First-principles data

Formula & Symmetry & Case & Theory & Remark & Result & experiment \\
\hline
CaCuFeP2 & I-4m2 & - & r²SCAN+SOC & not the ground state & calculated band gap 0.00 eV & - \\
ruthenium tetroxide & #15 & -2% biaxial strain in the (001) plane & r²SCAN+D3(BJ) & - & lattice constant a 8.961 Å; lattice constant b 4.221 Å; lattice constant c 8.325 Å; density 3.881 g/cm³; mean distance to the nearest neighbour 1.688 Å; shortest distance from O to its first shell of neighbours 1.688 Å & unstrained RuO4 (monoclinic, C2/c): density 3.29 g/cm³ (298 K) \\
BaSrCd2 & R3m & on the lattice of BaSrZn2 & GGA-PBEsol & - & calculated band gap 0.00 eV & - \\
LiPO2 & #11 & - & rev-vdW-DF2 & doubtful: two programs disagree under rev-vdW-DF2 & mean electron effective mass 1.06 m_e & - \\
Zr4NbCN4 & #160 & +3.6% biaxial strain in the (0001) plane, other dimensions held & r²SCAN & - & energy relative to the unstrained cell 55.77 meV/atom; mean in-plane stress, positive in tension 19.27 GPa & - \\
Ga5AlN3As3 & #156 & - & r²SCAN & - & volume 16.5 Å³/atom & - \\
LaRuSn & #129 & - & MS0 & - & calculated band gap 0.00 eV & - \\
ZrW2SeS5 & #8 & - & r²SCAN+rVV10 & - & formation energy -0.96 eV/atom & - \\
TiSnTaS6 & #156 & - & HSE06+D3(BJ) & - & volume 19.2 Å³/atom & - \\
C5H5ClIN & P21/m & - & HSE06+D3 & - & volume 14.5 Å³/atom & volume 14.63 Å³/atom (295 K, diffraction) \\
CrNbO3 & R-3c & - & r²SCAN & - & density of states within about 0.2 eV of the Fermi level 0.457 states/eV per atom; spin polarisation near the Fermi level 92.34 %; largest spin moment on one atom 3.982 μB & - \\
ZrTa3 & #225 & on the lattice of TiTa3 & HSE & - & elastic constant C44 73.08 GPa; Poisson's ratio (Hill average) 0.367; longitudinal speed of sound in a polycrystal 4.459 km/s; transverse speed of sound in a polycrystal 2.041 km/s; elastic Debye temperature 262.2 K & - \\